Pt3PdGeSi3 [Pm], +1% biaxial strain in the (010) plane by r2SCAN -> lattice parameter a 5.717 angstrom, lattice parameter b 3.560 angstrom, cell parameter along the c axis 6.101 angstrom, crystal density 11.35 g/cm³, ⟨d$_{NN}$⟩ 2.436 angstrom, minimum first-shell distance around Pd 2.465 angstrom
trigonal Pb$_2$CdI$_6$ [P3m1] by PBE+D3(BJ) -> lattice parameter a 4.421 angstrom, cell parameter along the c axis 20.96 angstrom, crystal density 6.030 g/cm³, ⟨d$_{NN}$⟩ 3.161 angstrom
rhombohedral ordered Na$_{0.5}$Li$_{0.5}$NbO$_3$ [R3] by PBEsol -> lattice parameter a 5.335 angstrom, cell parameter along the c axis 13.80 angstrom, crystal density 4.565 g/cm³, ⟨d$_{NN}$⟩ 1.957 angstrom, minimum first-shell distance around Nb 1.884 angstrom, first-shell Nb bond distance (max.) 2.109 angstrom
triclinic Na$_4$VTeO$_6$ [P$\bar{1}$] by PBE+U -> lattice parameter a 5.554 angstrom, lattice parameter b 5.760 angstrom, cell parameter along the c axis 9.814 angstrom
TiNb3Mo2C3 [P3m1] by r2SCAN -> lattice parameter a 3.091 angstrom, cell parameter along the c axis 14.51 angstrom, crystal density 7.669 g/cm³, ⟨d$_{NN}$⟩ 2.153 angstrom
tetragonal Eu$_2$Mn$_9$Ru$_5$ [I$\bar{4}$2m] by PBE+U -> lattice parameter a 6.192 angstrom, cell parameter along the c axis 13.48 angstrom
BaFe9Sn4 [I4/mcm] by PBE -> lattice parameter a 8.695 angstrom, cell parameter along the c axis 12.43 angstrom
ZrSiO4 [I41/amd], +1.5% biaxial strain in the (001) plane by PBEsol -> lattice parameter a 6.717 angstrom, cell parameter along the c axis 5.933 angstrom, crystal density 4.548 g/cm³, ⟨d$_{NN}$⟩ 1.726 angstrom, minimum first-shell distance around O 1.638 angstrom, first-shell O bond distance (max.) 1.638 angstrom [lab value: unstrained ZrSiO4 (zircon, I41/amd): a = 6.607 Å (X-ray diffraction), density = 4.7 g/cm³ (298 K)]
hexagonal Ge$_3$C [P6$_3$mc], biaxial ε$_∥$ = +2.25%, (0001) plane by PBE -> lattice parameter a 3.739 angstrom, cell parameter along the c axis 12.22 angstrom, crystal density 5.160 g/cm³, ⟨d$_{NN}$⟩ 2.162 angstrom, minimum first-shell distance around C 2.011 angstrom, first-shell C bond distance (max.) 2.235 angstrom
orthorhombic yttrium orthoaluminate [Imma], -2.25% uniaxial deformation along [100] by r2SCAN -> lattice parameter a 5.085 angstrom, lattice parameter b 7.458 angstrom, cell parameter along the c axis 5.261 angstrom, crystal density 5.456 g/cm³, ⟨d$_{NN}$⟩ 1.949 angstrom, minimum first-shell distance around Al 1.863 angstrom [lab value: unstrained YAlO3 (perovskite, Pnma): density = 5.37 g/cm³ (single crystal)]
La2ScGaO6 [Fm-3m], at 20 GPa by PBEsol -> lattice parameter a 7.655 angstrom, crystal density 7.234 g/cm³, ⟨d$_{NN}$⟩ 2.047 angstrom, minimum first-shell distance around La 2.707 angstrom, first-shell La bond distance (max.) 2.707 angstrom, volume change -8.548 %
monoclinic GeC$_3$O$_8$ [C2], biaxial ε$_∥$ = +3%, (001) plane by r2SCAN -> lattice parameter a 6.097 angstrom, lattice parameter b 6.083 angstrom, cell parameter along the c axis 5.952 angstrom, crystal density 3.560 g/cm³, ⟨d$_{NN}$⟩ 1.401 angstrom, minimum first-shell distance around C 1.364 angstrom
orthorhombic Sm$_3$Ni$_8$B$_6$ [Fmmm] by PBE -> lattice parameter a 5.042 angstrom, lattice parameter b 9.129 angstrom, cell parameter along the c axis 17.29 angstrom
orthorhombic GdNiSn [Pnma] by PBE+U -> lattice parameter a 7.259 angstrom, lattice parameter b 4.505 angstrom, cell parameter along the c axis 7.701 angstrom [lab value: a = 7.199, b = 4.464, c = 7.677 Å (X-ray powder diffraction, on the paper's own axes)]
HfCl3 [P63/mcm], at 1 GPa by r2SCAN+D3(BJ) -> lattice parameter a 6.170 angstrom, cell parameter along the c axis 5.876 angstrom, crystal density 4.883 g/cm³, ⟨d$_{NN}$⟩ 2.504 angstrom, minimum first-shell distance around Cl 2.504 angstrom, first-shell Cl bond distance (max.) 2.504 angstrom
tetragonal BaZn$_2$Sn$_2$ [P4/nmm], biaxial ε$_∥$ = -1%, (001) plane by PBEsol -> lattice parameter a 4.686 angstrom, cell parameter along the c axis 11.24 angstrom, crystal density 6.798 g/cm³, ⟨d$_{NN}$⟩ 2.881 angstrom, minimum first-shell distance around Zn 2.652 angstrom, first-shell Zn bond distance (max.) 2.802 angstrom [lab value: unstrained BaZn2Sn2 (P4/nmm): a = 4.746, c = 11.33 Å (powder X-ray diffraction); unstrained BaZn2Sn2 (CaBe2Ge2 type, P4/nmm): density = 6.63 g/cm³ (measured density)]
monoclinic SnGe$_5$Se$_2$Te$_4$ [Cm] by PBE -> lattice parameter a 14.08 angstrom, lattice parameter b 4.183 angstrom, cell parameter along the c axis 12.09 angstrom, crystal density 5.814 g/cm³, ⟨d$_{NN}$⟩ 2.767 angstrom, lattice angle β of the conventional cell 112.6 degrees
rhombohedral Li$_8$NbO$_6$ [R$\bar{3}$] by PBE -> lattice parameter a 5.449 angstrom, cell parameter along the c axis 15.47 angstrom, crystal density 3.061 g/cm³, ⟨d$_{NN}$⟩ 1.938 angstrom
orthorhombic ordered SnS$_{0.5}$Se$_{0.5}$ [Pmm2], -0.5% uniaxial deformation along [010] by PBEsol -> lattice parameter a 4.136 angstrom, lattice parameter b 5.826 angstrom, cell parameter along the c axis 4.174 angstrom, crystal density 5.753 g/cm³, ⟨d$_{NN}$⟩ 2.852 angstrom, minimum first-shell distance around S 2.795 angstrom
cubic ordered In$_{0.75}$Ga$_{0.25}$P [P$\bar{4}$3m], biaxial ε$_∥$ = -2.4%, (111) plane by PBE -> lattice parameter a 5.777 angstrom, crystal density 4.638 g/cm³, ⟨d$_{NN}$⟩ 2.443 angstrom, minimum first-shell distance around In 2.533 angstrom, first-shell In bond distance (max.) 2.561 angstrom, (111) out-of-plane strain 1.319 %
trigonal MoReS$_3$Se [P3m1], biaxial ε$_∥$ = +1.5%, (0001) plane by PBE+D3(BJ) -> lattice parameter a 3.182 angstrom, cell parameter along the c axis 12.20 angstrom, crystal density 7.098 g/cm³, ⟨d$_{NN}$⟩ 2.422 angstrom, minimum first-shell distance around Mo 2.408 angstrom, first-shell Mo bond distance (max.) 2.411 angstrom
Fe2AsBr [P-6m2] by PBEsol -> lattice parameter a 3.629 angstrom, cell parameter along the c axis 5.814 angstrom, crystal density 6.674 g/cm³, ⟨d$_{NN}$⟩ 2.406 angstrom, minimum first-shell distance around Br 2.751 angstrom, first-shell Br bond distance (max.) 2.751 angstrom
rhombohedral W$_6$Cr$_7$ [R$\bar{3}$m], biaxial ε$_∥$ = +1.5%, (0001) plane by PBE -> lattice parameter a 4.893 angstrom, cell parameter along the c axis 26.34 angstrom, crystal density 13.38 g/cm³, ⟨d$_{NN}$⟩ 2.537 angstrom, minimum first-shell distance around Cr 2.429 angstrom, first-shell Cr bond distance (max.) 2.888 angstrom
orthorhombic Pb$_4$Zr$_2$Sb$_2$O$_{13}$ [Imm2] by r2SCAN -> lattice parameter a 7.544 angstrom, lattice parameter b 7.582 angstrom, cell parameter along the c axis 10.69 angstrom, crystal density 7.942 g/cm³, ⟨d$_{NN}$⟩ 2.076 angstrom, minimum first-shell distance around Zr 2.054 angstrom
In3AlO6 [Cm], at 4 GPa by PBE -> lattice parameter a 12.96 angstrom, lattice parameter b 3.289 angstrom, cell parameter along the c axis 6.057 angstrom, crystal density 6.053 g/cm³, ⟨d$_{NN}$⟩ 1.967 angstrom, mean first-shell distance at the In site 2.164 angstrom
monoclinic CuPt$_2$FeO$_4$ [C2/m], biaxial ε$_∥$ = +3%, (010) plane by PBE -> lattice parameter a 12.64 angstrom, lattice parameter b 2.759 angstrom, cell parameter along the c axis 5.399 angstrom, crystal density 10.26 g/cm³, ⟨d$_{NN}$⟩ 1.975 angstrom, minimum first-shell distance around Fe 1.921 angstrom
AuGaSe2 [P3m1] by PBEsol -> lattice parameter a 4.194 angstrom, cell parameter along the c axis 6.654 angstrom, crystal density 6.958 g/cm³, ⟨d$_{NN}$⟩ 2.480 angstrom
trigonal ReSSe [P$\bar{3}$m1], biaxial ε$_∥$ = +3%, (0001) plane by r2SCAN+D3(BJ) -> lattice parameter a 3.312 angstrom, cell parameter along the c axis 12.20 angstrom, crystal density 8.517 g/cm³, ⟨d$_{NN}$⟩ 2.426 angstrom, minimum first-shell distance around S 2.374 angstrom, first-shell S bond distance (max.) 2.374 angstrom
hexagonal Ge$_5$C [P$\bar{6}$2m], biaxial ε$_∥$ = +1%, (0001) plane by PBE -> lattice parameter a 6.656 angstrom, cell parameter along the c axis 6.128 angstrom, crystal density 5.299 g/cm³, ⟨d$_{NN}$⟩ 2.125 angstrom, minimum first-shell distance around Ge 2.083 angstrom, first-shell Ge bond distance (max.) 2.511 angstrom
orthorhombic W$_4$Mo$_3$ [Fmm2], -2% uniaxial deformation along [010] by PBEsol -> lattice parameter a 3.160 angstrom, lattice parameter b 4.359 angstrom, cell parameter along the c axis 31.41 angstrom, crystal density 15.71 g/cm³, ⟨d$_{NN}$⟩ 2.692 angstrom, minimum first-shell distance around W 2.692 angstrom
Sr2HfTiO6 [Amm2], -1.5% biaxial strain in the (001) plane by r2SCAN -> lattice parameter a 7.832 angstrom, lattice parameter b 5.638 angstrom, cell parameter along the c axis 5.834 angstrom, crystal density 6.415 g/cm³, ⟨d$_{NN}$⟩ 2.067 angstrom, first-shell Ti bond distance (max.) 1.896 angstrom
Co2Pd3Ni3Ge8 [Pm], +0.8% biaxial strain in the (100) plane by PBE -> lattice parameter a 5.542 angstrom, lattice parameter b 3.479 angstrom, cell parameter along the c axis 12.28 angstrom, crystal density 8.379 g/cm³, ⟨d$_{NN}$⟩ 2.409 angstrom, minimum first-shell distance around Co 2.390 angstrom